DFT results

Task: estimate the r²SCAN+rVV10 result for As4 Se7 Sn1 in P-3m1, #164 (+1.2% uniaxial strain along [11-20]).
Answer: mean transverse strain -0.386 %

Task: estimate the HSE result for C4 Cr4 N1 W1 in R-3m, #166 (remark: doubtful: it includes the strain energy of another functional's geometry).
Answer: formation energy 0.12 eV/atom

Q: What does r²SCAN give for Al3 As8 Ga2 Sc3 in Cmm2, #35?
A: The hole mass (harmonic mean over directions) is 1.181 m_e.

Task: estimate the LDA result for Sn1 Zn8 in I4/mmm, #139 (remark: without LO-TO splitting).
Answer: highest zone-center phonon frequency 211 cm-1

Task: estimate the LDA result for CaRh3Ge2 in P6/mmm (-2% uniaxial strain along [0001]) (remark: doubtful: the k-mesh, or the interpolation on it, may be too coarse).
Answer: density of states within about 0.2 eV of the Fermi level 0.317 states/eV per atom

Task: estimate the MACE-MPA-0 (machine-learned potential) result for molybdenum monocarbide (MoC) in P6₃/mmc, #194.
Answer: energy relative to the WC type structure 249.4 meV/atom

Q: What does GGA-PBEsol give for Os2BC3 in Fmm2?
A: The density of states within about 0.4 eV of the Fermi level is 0.381 states/eV per atom, the shear modulus (Hill average) is 106.7 GPa, the Young's modulus (Hill average) is 274.5 GPa, the Poisson's ratio (Hill average) is 0.286, the longitudinal speed of sound in a polycrystal is 5.377 km/s and the transverse speed of sound in a polycrystal is 2.945 km/s.

Task: estimate the GGA-PBEsol result for Au1 Lu1 O1 S1 in Cmme, #67.
Answer: density 10.50 g/cm³, mean distance to the nearest neighbour 2.298 Å, lattice constant a 5.458 Å, lattice constant b 5.464 Å, lattice constant c 8.908 Å and mean distance from the Lu site to its 4 nearest neighbours 2.208 Å

Task: estimate the GGA-PBEsol result for Al2 Ga2 N1 P3 in Cm, #8.
Answer: transverse speed of sound in a polycrystal 3.977 km/s and elastic Debye temperature 508.2 K

Q: What does rev-vdW-DF2 give for Al5 Ga1 N5 Sb1 in P3m1, #156?
A: The computed band gap is 0.00 eV.

Q: What does GLLB-SC give for Ba1 Cu2 Se4 Si1 in I222, #23?
A: The computed band gap is 2.32 eV.
When Ba1 Cu2 Se4 Si1 (P3221) is measured, the band gap is 2.62 eV (powder).

Task: estimate the rVV10 result for Pt2HfGe2 in I4/mmm (remark: doubtful: it relaxed to a cell whose proportions differ from the given one's by over 8%).
Answer: formation energy -0.27 eV/atom

Task: estimate the HSE06+D3(BJ) result for NbPt2SSe5 in P3m1.
Answer: density of states within about 0.2 eV of the Fermi level 0.242 states/eV per atom

Q: What does GGA-PBEsol give for ordered ReO3-type FeZrF₆?
A: The volume is 16.5 Å³/atom.

Task: estimate the HSE result for Co10 Fe1 Ni1 in Pmm2, #25 (at 10 GPa).
Answer: volume 10.9 Å³/atom

Task: estimate the HSE result for Pd10 S7 Se1 in P1, #1 (-1% uniaxial strain along [010]).
Answer: computed band gap 0.00 eV